DFT results

formula	symmetry	system	method	result	experimental value
B2 CuPd	-	-	GGA-PBEsol	elastic constant C44 106.4 GPa; Drude plasma energy (mean over directions) 5.972 eV; resistivity times mean free path, ρλ (mean over directions) 8.552 10⁻¹⁶ Ω m²; Poisson's ratio (Hill average) 0.368	-
rhombohedral BrCsO3	R3m, #160	-	GGA-PBEsol	elastic constant C44 10.01 GPa; highest zone-centre vibration of the computed cell 786.3 cm⁻¹; Poisson's ratio (Hill average) 0.254; longitudinal speed of sound in a polycrystal 2.683 km/s; transverse speed of sound in a polycrystal 1.541 km/s; elastic Debye temperature 188.8 K	-
tetragonal strontium molybdate(VI)	-	-	PET-OMAD-S (machine-learned potential)	elastic constant C44 32.93 GPa; Poisson's ratio (Hill average) 0.298; longitudinal speed of sound in a polycrystal 4.853 km/s; transverse speed of sound in a polycrystal 2.603 km/s; elastic Debye temperature 356.1 K	C44 34.9 GPa (tetragonal, single crystal, 298 K), Poisson's ratio 0.3, longitudinal speed of sound 5.079 km/s (Hill average from single-crystal elastic constants, ultrasonic pulse), transverse speed of sound 2.712 km/s (Hill average from single-crystal elastic constants, ultrasonic pulse), Debye temperature 373 K (calorimetric, relaxation calorimetry)
tetragonal MoRuTi2	P4/mmm, #123	-	PET-OMAD-S (machine-learned potential)	elastic constant C44 42.89 GPa; Poisson's ratio (Hill average) 0.362; longitudinal speed of sound in a polycrystal 5.594 km/s; transverse speed of sound in a polycrystal 2.600 km/s; elastic Debye temperature 356.0 K	-
rhombohedral ordered GeS0.5Te0.5	R3m, #160	(0001)-plane biaxial strain: +1.5%	rev-vdW-DF2	elastic constant C44 -80.29 GPa; energy relative to the unstrained cell 3.232 meV/atom; mean in-plane stress, positive in tension 1.423 GPa	-
BAl2AsSb2	I-4m2	-	PET-OMAD-S+D3(BJ) (machine-learned potential)	elastic constant C44 46.88 GPa; Poisson's ratio (Hill average) 0.287; Vickers hardness (empirical estimate) 5.399 GPa; longitudinal speed of sound in a polycrystal 5.029 km/s; transverse speed of sound in a polycrystal 2.750 km/s; elastic Debye temperature 323.7 K	-
Ga3AlSb4	R3m	-	PET-OMAD-S (machine-learned potential)	elastic constant C44 23.73 GPa; Poisson's ratio (Hill average) 0.264; Vickers hardness (empirical estimate) 4.078 GPa; longitudinal speed of sound in a polycrystal 4.012 km/s; transverse speed of sound in a polycrystal 2.271 km/s; elastic Debye temperature 245.7 K	-
CsCl-type CaTl	Pm-3m, #221	-	GGA-PBEsol	elastic constant C44 32.67 GPa; Poisson's ratio (Hill average) 0.256; longitudinal speed of sound in a polycrystal 3.017 km/s; transverse speed of sound in a polycrystal 1.728 km/s; elastic Debye temperature 188.8 K	-